hexagonal diamond Si was studied in DFT-r2SCAN, where its average volume per atom equals 20.2 Å³ per atom. Experiment gives Si (Fd-3m) a volume of 20.02 Å³/atom (300 K, diffraction).
O$_3$W (space group Imma, no. 74) was studied in PET-OMAD-S (machine-learned potential), where its average volume per atom equals 13.6 Å³ per atom. In the lab, O3W (P21/c) shows a volume of 13.22 Å³/atom (diffraction).
Within DFT-PBEsol, HfZr3O8 (space group P-4m2) (+1.5% biaxial strain in the (001) plane) is found to have an average volume per atom of 11.3 Å³ per atom.
Within GFN1-xTB (tight binding), SSeW (space group P$\bar{6}$m2, no. 187) is found to have an average volume per atom of 17.8 Å³ per atom.
Ni was studied in optB86b-vdW, where its average volume per atom equals 10.6 Å³ per atom. As measured, it has a volume of 10.94 Å³/atom (293 K, diffraction).
Within PBE+U, CaGd$_2$OS$_3$ (space group Pnma, no. 62) is found to have an average volume per atom of 21.4 Å³ per atom.
GeSiSn (space group P3m1, no. 156) was studied in PET-MAD-S 1.6 (machine-learned potential), where its average volume per atom equals 25.7 Å³ per atom.
Within DFT-r2SCAN, ordered Hf$_{0.5}$Zr$_{0.25}$Ti$_{0.25}$O$_2$ (space group R3m, no. 160) is found to have an average volume per atom of 10.4 Å³ per atom.
Within GFN1-xTB (tight binding), ordered Si$_{0.5}$Ge$_{0.25}$Sn$_{0.25}$ (space group P$\bar{4}$m2, no. 115) (under biaxial strain of +0.75% in the (001) plane) is found to have an average volume per atom of 25.1 Å³ per atom.
Within DFT-PBEsol, wurtzite MgTe is found to have an average volume per atom of 33.4 Å³ per atom. In the lab, it shows a volume of 33.00 Å³/atom (diffraction).
Within DFT-PBEsol, AsMnPV (space group P3m1, no. 156) is found to have an average volume per atom of 13.4 Å³ per atom.
Within DFT (LDA), Ga2AlAs3 (space group P3m1) is found to have an average volume per atom of 22.2 Å³ per atom.
ordered PbHf$_{0.5}$Ti$_{0.5}$O$_3$ (space group I4/m, no. 87) (under biaxial strain of +1.6% in the (001) plane) was studied in DFT-PBE, where its average volume per atom equals 13.6 Å³ per atom.
Within DFT-PBEsol, ordered Ge$_{0.75}$Si$_{0.25}$O$_2$ (space group P2/m, no. 10) is found to have an average volume per atom of 9.1 Å³ per atom.
Within DFT (LDA), antifluorite Na$_2$Se (+1% uniaxial strain parallel to [001]) is found to have an average volume per atom of 24.7 Å³ per atom. In experiments on unstrained Na2Se (Fm-3m), the volume is 26.31 Å³/atom (diffraction).
S$_2$SeZn$_3$ (space group P3m1, no. 156) was studied in DFT-PBE, where its average volume per atom equals 21.3 Å³ per atom.
RhRu$_5$ (space group C2/m, no. 12) (under biaxial strain of +0.8% in the (001) plane) was studied in DFT-PBEsol, where its average volume per atom equals 13.6 Å³ per atom.
AlN$_6$Sc$_4$Y (space group P4mm, no. 99) (under biaxial strain of -2% in the (001) plane) was studied in DFT-PBEsol, where its average volume per atom equals 11.1 Å³ per atom.
Within vdW-DF-C09, HfTi3N4 (space group Pm-3m) is found to have an average volume per atom of 10.0 Å³ per atom.
Within CHGNet 0.3.0+D3(BJ) (machine-learned potential), rhombohedral BaO$_3$Ti (+0.8% uniaxial strain parallel to [0001]) is found to have an average volume per atom of 13.2 Å³ per atom. As measured, unstrained BaO3Ti (R3m) has a volume of 12.84 Å³/atom (diffraction).
Within MACE-MPA-0 (machine-learned potential), Mg$_4$N$_4$V (space group P$\bar{4}$3m, no. 215) is found to have an average volume per atom of 12.3 Å³ per atom.
Cu$_4$Ni (space group C2/m, no. 12) (under biaxial strain of -0.5% in the (100) plane) was studied in PET-MAD-S 1.6 (machine-learned potential), where its average volume per atom equals 11.1 Å³ per atom.
Si$_{11}$Sn (space group Cm, no. 8) (at 2 gigapascals) was studied in DFT-r2SCAN, where its average volume per atom equals 22.4 Å³ per atom.
ordered Si$_{0.5}$Ge$_{0.5}$ (space group P$\bar{6}$m2, no. 187) was studied in RPBE, where its average volume per atom equals 22.6 Å³ per atom.